DFT results

argutite (germanium dioxide) | r2SCAN | volume 9.3 Å³/atom [measured: volume = 9.22 Å³/atom (diffraction)]